First-principles data

formula; space group; system; method; remark; result; lab value
(100) orthorhombic Ir3Os3Re surface; Pbcm; -; r2SCAN meta-GGA; -; surface energy σ 3.53 J m-2; -
Ag3Ga3Te2O12; Ia-3d; -; r2SCAN meta-GGA; -; B_0 128 GPa; -
(10-1) monoclinic Co2ZrLuSi2 surface; P21/m; -; r2SCAN meta-GGA; -; workfunction 3.23 eV; -
CsLaIr4Ge2Si2; P4/mmm; -; DFT (PBEsol); -; "shear modulus of elasticity 50 GPa; Young's modulus 121 GPa"; -
CsAg2Te2; P4/nmm; -; r2SCAN meta-GGA; -; magnetization M 0.00 μB per atom; -
tetragonal Sn2O2I; I4/mmm; -; r2SCAN+rVV10; -; "shear modulus of elasticity 31 GPa; Young's modulus 79 GPa"; -
rhombohedral Ga2S3; R-3m; -; rev-vdW-DF2; -; V/N 19.1 Å³ per atom; Ga2S3 (Cc): volume = 21.34 Å³/atom (294 K, diffraction)
orthorhombic GaRa3N3; Cmcm; -; r2SCAN meta-GGA; -; V/N 23.7 Å³ per atom; -
trigonal Ti9GeS16; P-3m1; -; r2SCAN meta-GGA; -; "shear modulus of elasticity 42 GPa; Young's modulus 101 GPa"; -
trigonal AuYTe2; P3m1; -; r2SCAN meta-GGA; -; "shear modulus of elasticity 15 GPa; Young's modulus 42 GPa"; -
rhombohedral Mo2NbNi6SbO17; R3; -; r2SCAN+U+rVV10; the magnetic order is undecided; "maximum local magnetic moment 1.71 Bohr magnetons; magnetization 0.15 T; energy of the lowest non-ferromagnetic order relative to the ferromagnetic state -7 meV per magnetic atom"; -
hexagonal Zn14HgCu; P-6m2; -; r2SCAN+rVV10; -; B_0 99 GPa; -
monoclinic ZrO; C2/m; interstitial He atom; r2SCAN meta-GGA; -; "binding energy E_b of one inserted He atom -0.57 eV; ΔV on adding one He atom 2.0 Å3; difference in total cell magnetic moment (with minus without one interstitial He atom) 0.00 Bohr magnetons"; -
tetragonal WAg2S4; I-42m; -; r2SCAN meta-GGA; -; B_0 17 GPa; -
orthorhombic Ga2Nd2CaO7; Cmc21; -; r2SCAN meta-GGA; 4f moments left out; magnetization M 0.00 μB per atom; -
(01-1) triclinic AgNdCl4 surface; P-1; -; r2SCAN+rVV10; -; surface energy σ 0.29 J m-2; -
Zr4TiN5; I4/m; -; r2SCAN meta-GGA; -; formation enthalpy -1.90 eV atom⁻¹; -
tetragonal Bi3GdO6; P-4; -; HSE06 hybrid DFT; -; computed direct band gap 3.45 eV; -
SrPbS2; R-3m; -; HSE06 with spin-orbit coupling where it matters, at 300 K; -; m*_DOS,h (HSE06) 0.38 m0; -
orthorhombic Ga3CsTe4; Pbam; -; r2SCAN+rVV10; -; V/N 34.5 Å³ per atom; -
trigonal Ti5Cd4N4; P-3m1; -; r2SCAN meta-GGA; -; B_0 132 GPa; -
Ag7ZnGa7MoTe4S12; P1; -; r2SCAN meta-GGA; -; B_0 56 GPa; -
(32-51) rhombohedral Au3Tb3GeSb3 surface; R3c; -; r2SCAN meta-GGA; -; surface energy σ 0.93 J m-2; -
(111) cubic Ga12PdGd4 surface; Im-3m; -; r2SCAN meta-GGA; -; surface energy σ 1.17 J m-2; -
tetragonal Hf3GeO8; I-42m; -; HSE06 hybrid DFT; -; computed energy gap 6.10 eV; -
La2Gd2Si2O7S3; I41/amd; -; PBEsol, at the ground state's structure; -; predicted Ce³⁺ 5d level position below the host CBM 0.34 eV; -
NdOsB4; Pbam; neutral Nd vacancy; r2SCAN meta-GGA; 4f moments left out; change in net magnetic moment per vacancy 0.00 Bohr magnetons; -
rhombohedral In2O3; R-3m; -; r2SCAN+rVV10; -; V/N 13.2 Å³ per atom; In2O3 (R-3c): volume = 12.61 Å³/atom (diffraction)
rhombohedral RhNiO3; R3c; -; r2SCAN meta-GGA; -; "mass density 7.10 g/cm^3; atomisation energy per atom 4.74 eV atom⁻¹; density of states at the Fermi energy 0.196 per eV per atom"; -
cubic Sn2In2O7; Fd-3m; -; HSE06 hybrid DFT; -; "computed direct band gap 1.98 eV; computed energy gap including spin-orbit interaction 1.96 eV"; -
orthorhombic BeI2; Ibam; -; HSE06+D3; -; formation enthalpy -0.60 eV atom⁻¹; BeI2 (phase not stated): formation enthalpy = -192.5 kJ/mol (298.15 K)
orthorhombic ordered In0.75Al0.25N; Pmn21; -; a fit to the RPA's screening (on r2SCAN's bands); -; reciprocal screening length 1.33 Å⁻¹; -